When TiWC2 [P63/mmc, #194] (compare: mixture) is calculated with RPBE, the volume V from the Hammer–Hansen–Nørskov functional (RPBE) is 10.34 Å³ per atom and the ΔEf (RPBE) is -0.462 eV atom⁻¹.
When LaCuBi2 [P4/nmm, #129] (compare: mixture) is calculated with RPBE, the volume V from the Hammer–Hansen–Nørskov functional (RPBE) is 27.94 Å³ per atom and the ΔEf (RPBE) is -0.537 eV atom⁻¹.
When Na3Li4Cu2Cl11 [P-1] (compare: mixture) is calculated with RPBE, the volume V from the Hammer–Hansen–Nørskov functional (RPBE) is 25.90 Å³ per atom, the ΔEf (RPBE) is -1.382 eV atom⁻¹ and the maximum local magnetic moment (RPBE) is 0.50 μ_B.
When tsumoite (bismuth monotelluride) (compare: elements) is calculated with RPBE, the volume V from the Hammer–Hansen–Nørskov functional (RPBE) is 48.34 Å³ per atom and the ΔEf (RPBE) is -0.210 eV atom⁻¹. Experimentally, BiTe (P-3m1) has a volume of 33.94 Å³/atom (diffraction) and a formation enthalpy of -34 kJ/mol (298 K, EMF of concentration cells).